Calculated properties

V3Mn3Sn2 (P-6m2) (+1.6% biaxial strain in the (0001) plane) was studied in WC, where its mean density of states in a window of roughly ±0.2 eV centred on E$_F$ equals 0.785 states/eV per atom, its spin polarisation of the electronic states near the Fermi level equals 25.77 % and its largest atomic spin magnetic moment equals 1.227 Bohr magnetons.

Within PBEsol, SrHfTa2O8 (Cm) (-0.75% biaxial strain in the (001) plane) is found to have a longest O–X distance (X = first-shell neighbor) of 2.098 Å and an out-of-plane strain normal to (001) of 0.006 %.

Within LDA, the Zn-Ga compound ZnGa$_2$ (I4/mcm) is found to have a mean density of states in a window of roughly ±0.2 eV centred on E$_F$ of 0.338 states/eV per atom.

Within LDA, InGa$_3$N$_4$ (indium gallium nitride) (P3m1) (+1% biaxial strain in the (0001) plane, other dimensions held) is found to have a strain energy E$_s$ of 3.148 meV per atom and an average in-plane stress (tensile positive) of 4.044 GPa.

PbZrO$_3$ (lead zirconium oxide) (Amm2) (-1.2% biaxial strain in the (001) plane) was studied in HSEsol, where its theoretical minimum direct band gap equals 3.905 eV.

Within PET-OMat-S (machine-learned potential), TaWMo$_2$P$_4$ (tantalum tungsten molybdenum phosphide) (Pmm2) (+1.6% biaxial strain in the (001) plane, other dimensions held) is found to have a strain energy E$_s$ of 12.38 meV per atom and an average in-plane stress (tensile positive) of 7.992 GPa.

CuPt-ordered Ga$_2$AsSb (R3m) was studied in PBEsol, where its cell volume per atom equals 25.6 Å3/atom.

Rb$_4$HCl$_3$ (I4/mmm) was studied in PBEsol, where its cell volume per atom equals 33.4 Å3/atom.

Within PBEsol, a 2D sheet of ZrSnSe$_4$ (zirconium tin selenide) (-1.6% biaxial strain in its plane) is found to have an average nearest-neighbour interatomic distance of 2.675 Å, a thickness excluding van der Waals radii of 3.252 Å, a min. Se–1NN distance of 2.665 Å and a longest Se–X distance (X = first-shell neighbor) of 2.763 Å.

Within PBE, LiAgMn$_2$O$_4$ (lithium silver manganese oxide) (P2/m) (spins alternating (001) planes) is found to have a largest atomic spin magnetic moment of 3.499 Bohr magnetons and an energy referenced to the solution from a ferromagnetic initial guess of -69.57 meV per Mn atom.

Cd$_4$SSe$_3$ (Cm) (+3% uniaxial strain along [010]) was studied in Stillinger-Weber (force field), where its strain energy E$_s$ equals 6.252 meV per atom and its applied uniaxial stress (σ > 0 for tension) equals 2.452 GPa.

FeNiGe2 (Pmc21) (-2.25% biaxial strain in the (001) plane) was studied in rSCAN, where its theoretical bandgap energy equals 0.00 eV.

Within PET-OMat-S+D3(BJ) (machine-learned potential), W3MoS8 (Imm2) (+1% biaxial strain in the (010) plane) is found to have a strain energy E$_s$ of 3.022 meV per atom and an average in-plane stress (tensile positive) of 2.668 GPa.

ZrO$_2$ (zirconium oxide) (P4$_2$/nmc) (+1% biaxial strain in the (110) plane) was studied in PBEsol, where its out-of-plane strain normal to (110) equals -0.419 %.

Ga$_4$InAlP$_4$As$_2$ (Cm) (-1% isotropic strain within the (100) plane) was studied in r²SCAN, where its m$_h$* (harmonic average over directions) equals 0.237 mₑ.

BaHf$_2$O$_6$Sr (#65) was studied in MACE-MPA-0 (machine-learned potential), where its cell volume per atom equals 14.5 Å3/atom.

TaRuN$_2$ (tantalum ruthenium nitride) (P3m1) (at 10 GPa) was studied in rSCAN, where its mean density of states in a window of roughly ±0.2 eV centred on E$_F$ equals 0.679 states/eV per atom.

Ga$_2$SeS (R3m) was studied in PET-OMAD-S+D3(BJ) (machine-learned potential) (remark: without LO-TO splitting), where its top zone-centre optical mode equals 340 cm^-1. Experimentally, GaSe0.5S0.5 (alloy, layered hexagonal, P63/mmc) has a highest zone-centre phonon of 340 cm⁻¹ (Raman spectroscopy).

Fe (Im$\bar{3}$m) was studied in LDA, where its mean density of states in a window of roughly ±0.2 eV centred on E$_F$ equals 1.036 states/eV per atom, its avg. Fermi velocity v$_F$ equals 4.205 10⁵ m/s, its spin polarisation of the electronic states near the Fermi level equals 32.24 %, its VRH shear modulus G equals 117.5 GPa, its Young's modulus (Voigt–Reuss–Hill average) equals 304.4 GPa and its elastic modulus C$_{11}$ equals 353.7 GPa. As measured, it has a shear modulus of 80.26 GPa (298 K), a Young's modulus of 197 GPa (298 K) and a C11 of 228 GPa (single crystal, 298 K, adiabatic).

InGa$_2$As$_2$Sb (Imm2) (-2% biaxial strain in the (001) plane) was studied in PBEsol, where its lattice parameter a equals 4.107 Å, its cell length b equals 12.41 Å, its unit-cell edge length c equals 6.057 Å, its density equals 5.659 g/cc, its average nearest-neighbour interatomic distance equals 2.502 Å and its min. Sb–1NN distance equals 2.617 Å.

AlB$_2$N$_2$P (P3m1) was studied in r2SCAN+D3(BJ), where its theoretical bandgap energy equals 0.00 eV.

MgCdSSe (P3m1) (on the lattice of MgZnSSe) was studied in vdW-DF-cx, where its lowest zone-centre optic mode frequency (negative when imaginary) equals 41.03 cm^-1.

BiCuSeO (P4/nmm) (-3% biaxial strain in the (110) plane) was studied in PET-OMat-S (machine-learned potential), where its lowest zone-centre optic mode frequency (negative when imaginary) equals 34.08 cm^-1.

Within MACE-MPA-0+D3(BJ) (machine-learned potential), elpasolite K$_2$NaAlF$_6$ (-0.75% biaxial strain in the (111) plane) is found to have a cell volume per atom of 13.4 Å3/atom. In experiments on unstrained K2NaAlF6 (Fm-3m), the volume is 13.36 Å³/atom (diffraction).

Within PBE+D3(BJ), WReSe$_3$Te (P3m1) is found to have a cell volume per atom of 20.4 Å3/atom.

AlBN$_2$ (P3m1) was studied in vdW-DF (remark: doubtful), where its m$_e$* equals 0.47 mₑ.

Ni2RhAl3 (P4/mmm) was studied in PBEsol, where its mean density of states in a window of roughly ±0.2 eV centred on E$_F$ equals 0.378 states/eV per atom.

Hg2SSe (P-4m2) (+1% uniaxial strain along [001]) was studied in Stillinger-Weber (force field), where its strain energy E$_s$ equals 0.363 meV per atom and its applied uniaxial stress (σ > 0 for tension) equals 0.441 GPa.

Within MEAM (force field), the Pd-Ni compound PdNi$_6$ (R$\bar{3}$) (+2.25% shear strain between [1-100] and [0001]) is found to have a strain energy E$_s$ of 1.273 meV per atom and a shear stress of 1.578 GPa.

Within PBEsol, the Nb-Co-Al compound NbCoAl$_2$ (I$\bar{4}$m2) is found to have a heat of formation of -0.23 eV per atom.

the Al-Co-Cu compound Al$_2$CoCu (P4/mmm) (+0.8% uniaxial strain along [110]) was studied in PBE, where its theoretical bandgap energy equals 0.00 eV.

Within r²SCAN, Li$_2$MnO$_3$ (lithium manganese oxide) (C2/m) (remark: not the ground state) is found to have a largest atomic spin magnetic moment of 2.677 Bohr magnetons. In the lab, Li2MnO3 (monoclinic layered honeycomb, C2/m) shows an ordered moment of 2.29 μB (single crystal, for Mn, 10 K, single-crystal neutron diffraction).